DFT results

Compound  Symmetry  Functional  Volume [Å³ per atom]  lab value
PtNa2O2  P-3m1  DFT (PBEsol)  16.2  PtNa2O2 (Immm): volume 13.71 Å³/atom (diffraction)